Crystal, Symmetry, System, Method, Remark, Result, expt.
SrCaRh4Sn4, Cmmm, +1.5% uniaxial strain along [001], PET-OMAD-S (machine-learned potential), -, strain energy 1.448 meV atom⁻¹; uniaxial stress (tension positive) 1.406 GPa, -
TaNb5S6, P-31m, -, r2SCAN+SOC, -, average volume per atom 16 Å³/atom, -
BaSrW2O8, "I-4, No. 82", -, TM, -, computed VBM–CBM gap 4.5 eV, -
1T-PtSe2, P-3m1, -, rev-vdW-DF2, -, average volume per atom 21 Å³/atom, volume 20.18 Å³/atom (diffraction)
rocksalt MgSe, -, -1.5% uniaxial strain along [111], r²SCAN, -, average volume per atom 20 Å³/atom, -
InGaNBi, P3m1, -, HSE, -, computed VBM–CBM gap 0.0 eV, -
Li3Lu2ScTe6, "P-31m, No. 162", -, HSE, doubtful: it includes the strain energy of another functional's geometry, excess enthalpy over a mechanical mixture of P-3m1 LiLuTe2 and P-3m1 LiScTe2 3.974 meV atom⁻¹, -
Ru5Ga, "Cmmm, No. 65", -, r²SCAN, -, formation energy from the elements 0.1 eV/atom, -
HgInPTe, R3m, +3% biaxial strain in the (10-10) plane, GGA-PBEsol, -, average volume per atom 30 Å³/atom, -
D03 Fe3Ge, -, +1.2% uniaxial strain along [111], HSE, -, min. optical phonon freq. at Γ (imag. as negative) 173.9 cm^-1, -
B4PAs2Sb, "Pmm2, No. 25", -, r²SCAN, -, average volume per atom 14 Å³/atom, -
BaMn2Sn2, I4/mmm, +0.75% shear strain between [100] and [001], MACE-MPA-0 (machine-learned potential), -, strain energy 0.082 meV atom⁻¹; shear component of the stress tensor 0.122 GPa, -
FrOsF6, "R-3, No. 148", -, HSE, -, cell parameter a 8.247 Å; c-axis lattice parameter 8.427 Å; ρ_calc 5.291 g/cm^3; average distance from each atom to its closest neighbor 2.054 Å, -
AuAgSn4, "P2/m, No. 10", -, optB86b-vdW, doubtful: it includes the strain energy of another functional's geometry, formation energy from the elements 0.0 eV/atom, -
Ba2GeO4, "I4/mmm, No. 139", -, r²SCAN, -, average volume per atom 15 Å³/atom, -
ZrAuGa, "F-43m, No. 216", -, r2SCAN-L, -, computed VBM–CBM gap 0.7 eV, -
rhombohedral BaBiO3, "R-3, No. 148", -, HSE, -, formation energy from the elements -1.8 eV/atom, -
In2NAs, P-4m2, -1.6% biaxial strain in the (001) plane, r²SCAN, -, average volume per atom 21 Å³/atom, -
CdSc2ZrO, P4/mmm, -, DFT-LDA, -, K0 131 GPa, -
Pd3Ni3Ge2Si, P-62m, -, MACE-MPA-0 (machine-learned potential), -, elastic stiffness coefficient c44 72.99 GPa; Poisson's ratio (Voigt–Reuss–Hill average) 0.345; polycrystalline P-wave velocity 5.044 km s⁻¹; S-wave velocity of the polycrystalline material 2.455 km s⁻¹; ΘD (elastic) 346.1 K, -
HfAu4, "I4/m, No. 87", +1% uniaxial strain along [001], GGA-PBEsol, without LO-TO splitting, highest-frequency Γ mode without LO–TO splitting 142 cm^-1, -
Si2Ge3C, "Imm2, No. 44", at 20 GPa, DFT-LDA, -, average volume per atom 15 Å³/atom, -
Ga3Al2N3P2, "R3m, No. 160", -, TASK, -, DOS near EF (about ±0.2 eV) 0.030 states/eV per atom, -
NbVAu2, "P4/mmm, No. 123", +0.75% biaxial strain in the (110) plane, HSE, -, average volume per atom 16 Å³/atom, -
Al4Sb3Se, Pmm2, on the lattice of Sc4Sb3Se, r2SCAN+SOC, -, DOS near EF (about ±0.2 eV) 0.347 states/eV per atom, -
HfTa2N, P4/nmm, at 6 GPa, r²SCAN, -, average volume per atom 15 Å³/atom, -
scheelite-type HfGeO4, -, "+2.4% uniaxial strain along [100], other dimensions held", HSE, -, computed VBM–CBM gap 5.9 eV, -
ZrAuPb, "P-6m2, No. 187", -, r²SCAN, -, average volume per atom 22 Å³/atom, -
ZrMoSi, "P-62m, No. 189", -, HSE12s, -, computed VBM–CBM gap 0.0 eV, -
Sr2AsPS6, R3, -, r2SCAN+D3(BJ), -, formation energy from the elements -1.2 eV/atom, -
Pb2GeSi7, "Imm2, No. 44", -, r²SCAN, -, DOS near EF (about ±0.2 eV) 0.044 states/eV per atom, -
ZrSe2I2, "C2/m, No. 12", +2% biaxial strain in the (001) plane, HSE06+D3(BJ), -, min. optical phonon freq. at Γ (imag. as negative) 45.51 cm^-1, -